Calculated properties

We ran PET-MAD-S 1.6 (machine-learned potential) on defect chalcopyrite cadmium indium telluride (4 GPa) and found that its average lattice thermal conductivity at 300 K is 2.529 W/mK, its phonon thermal conductivity perpendicular to the c-axis at 300 K is 2.607 W/mK, its c-axis lattice thermal conductivity at 300 K is 2.375 W/mK and its orientation-averaged phonon thermal conductivity at 300 K for isotopically pure material is 2.557 W/mK. When CdIn2Te4 (I-4) at ambient pressure is measured, the thermal conductivity is 1.2 W/(m K) (300 K). When Al3P2As (I-4m2) (at 1 GPa) is calculated with PET-MAD-S 1.6 (machine-learned potential), the average lattice thermal conductivity at 300 K is 58.30 W/mK, the phonon thermal conductivity perpendicular to the c-axis at 300 K is 65.84 W/mK and the orientation-averaged phonon thermal conductivity at 300 K for isotopically pure material is 58.30 W/mK. When tetragonal ZnCdTe2 (P-4m2, No. 115) (superlattice with 3/3 periodicity) is calculated with GGA-PBEsol, the average lattice thermal conductivity at 300 K is 4.503 W/mK, the phonon thermal conductivity perpendicular to the c-axis at 300 K is 4.930 W/mK, the c-axis lattice thermal conductivity at 300 K is 3.649 W/mK and the orientation-averaged phonon thermal conductivity at 300 K for isotopically pure material is 4.589 W/mK. In experiments on Cd0.5Zn0.5Te (alloy, F-43m), the thermal conductivity is 2.473 W/(m K) (295 K, photopyroelectric diffusivity and effusivity). When trigonal Cu2AlGaO4 (P-3m1, No. 164) (superlattice with 1/1 periodicity) is calculated with PET-MAD-S 1.6 (machine-learned potential), the average lattice thermal conductivity at 300 K is 32.10 W/mK, the phonon thermal conductivity perpendicular to the c-axis at 300 K is 29.52 W/mK, the c-axis lattice thermal conductivity at 300 K is 37.27 W/mK and the orientation-averaged phonon thermal conductivity at 300 K for isotopically pure material is 32.75 W/mK.